First-principles data

* Si2GeC (P3m1): r2SCAN+SOC cell volume per atom 15.2 Å³/atom
* Ti₂PbSrO₆ (I4mm), under uniaxial strain of +1.5% in the [100] direction: PET-MAD-S 1.6+D3(BJ) (machine-learned potential) cell volume per atom 12.1 Å³/atom
* Ge₅Si₉ (R3m), (0001) in-plane biaxial strain of -4.5%: Tersoff (force field) cell volume per atom 19.6 Å³/atom
* Pb₂MnLa (I4/mmm): GGA-PBE (remark: not the ground state) cell volume per atom 27.8 Å³/atom
* CsCl-type caesium iodide (Pm3̄m): optB88-vdW cell volume per atom 48.2 Å³/atom; vs experiment: volume 47.62 Å³/atom (diffraction)
* 4H-Mn₂SrBaO₆, (0001) in-plane biaxial strain of +3%: GGA-PBEsol (remark: not the ground state) cell volume per atom 12.7 Å³/atom
* SnHfSi₂O₈ (I4̄m2): MS2 cell volume per atom 10.6 Å³/atom
* TiSnBa₂O₆ (P4/mmm), external pressure of 6 GPa: PET-MAD-S 1.6+D3(BJ) (machine-learned potential) cell volume per atom 12.9 Å³/atom
* ordered Sn₀.₃₇₅Si₀.₁₂₅Ge₀.₅ (P3m1): optB88-vdW cell volume per atom 28.4 Å³/atom
* dicesium tin hexaiodide double perovskite: GGA-PBE cell volume per atom 48.5 Å³/atom; vs experiment: volume 43.67 Å³/atom (293 K, diffraction)
* ordered RbCl₀.₅Br₀.₅ (P4/mmm): GGA-PBEsol cell volume per atom 31.8 Å³/atom
* HfSnSSe₃ (Pm): PBE+D3(BJ) cell volume per atom 24.6 Å³/atom